Computed values

Task: estimate the HSE06 hybrid DFT result for Ca$_{2}$Zn$_{4}$B$_{4}$ON (Cmmm).
Answer: atomic volume 12.4 Å3/atom

Task: estimate the DFT (PBEsol) result for MoCu (Pmma) (fixed MoPt cell).
Answer: average DOS within approximately ±0.2 eV of the Fermi level 0.796 states/eV per atom, average Fermi velocity 3.708 10⁵ m/s, polarization-averaged intraband plasma energy 5.234 eV and bulk resistivity × MFP, directional mean 8.766 10⁻¹⁶ Ω m²

Task: estimate the DFT (PBEsol) result for Ba$_{3}$SSe$_{2}$ (P-3m1).
Answer: calculated minimum direct band gap 2.034 eV

Q: What does DFT (PBEsol) give for Zn$_{2}$HfO$_{4}$ (Fd-3m)?
A: The calculated bandgap energy is 2.56 eV.

Task: estimate the r2SCAN meta-GGA result for θ-MnN (I4/mmm) (+0.8% biaxial strain in the (001) plane).
Answer: cell parameter a 3.000 Å, c 4.129 Å, density ρ 6.161 g/cm^3, mean nearest-neighbour (NN) spacing 2.064 Å, minimum first-shell coordination distance d$_{min}$ of Mn 2.064 Å and longest center-to-vertex distance in the Mn coordination polyhedron 2.122 Å
Experiment gives unstrained MnN (I4/mmm) a = 2.994, c = 4.175 Å (synchrotron powder X-ray diffraction).

Q: What does r2SCAN+D3(BJ) give for Ca$_{2}$In$_{2}$S$_{5}$ (P-3m1)?
A: The calculated bandgap energy is 1.15 eV.

Q: What does vdW-DF3-opt1 give for PtCu2Al (F-43m)?
A: The atomic volume is 13.0 Å3/atom.

Q: What does rVV10 give for InSbSeTe$_{2}$ (C2/m) (+3% uniaxial strain parallel to [010])?
A: The longest center-to-vertex distance in the Se coordination polyhedron is 3.269 Å and the average transverse strain is -1.095 %.

Q: What does r2SCAN meta-GGA give for IrPd3In4 (P4/mmm)?
A: The ab-plane electron-phonon resistivity at 300 K is 12.42 μΩ-cm, the e-ph resistivity at 300 K (I ∥ c) is 11.59 μΩ-cm, the λ$_{ep}$ is 0.380 and the mean free path l$_{e}$ of conduction electrons at 300 K is 11.89 nm.

Q: What does MACE-MPA-0 (machine-learned potential) give for PdNi2Ga (P4/mmm) (remark: without LO-TO splitting)?
A: The highest phonon wavenumber at q = 0 (without LO–TO splitting) is 232 cm-1.

Task: estimate the HSE06 hybrid DFT result for KNa$_{2}$Au$_{3}$P$_{2}$ (R-3m) (+3% shear, axes [1-100] and [0001]).
Answer: softest optical mode frequency at q = 0 (negative if unstable) 31.87 cm-1

Q: What does r2SCAN meta-GGA give for Zr$_{3}$CuAl$_{3}$Sn$_{2}$ (P-62m) (remark: doubtful: the average over energy may be far from the value at the Fermi level itself, and can even change the other way)?
A: The average DOS within approximately ±0.2 eV of the Fermi level is 0.214 states/eV per atom.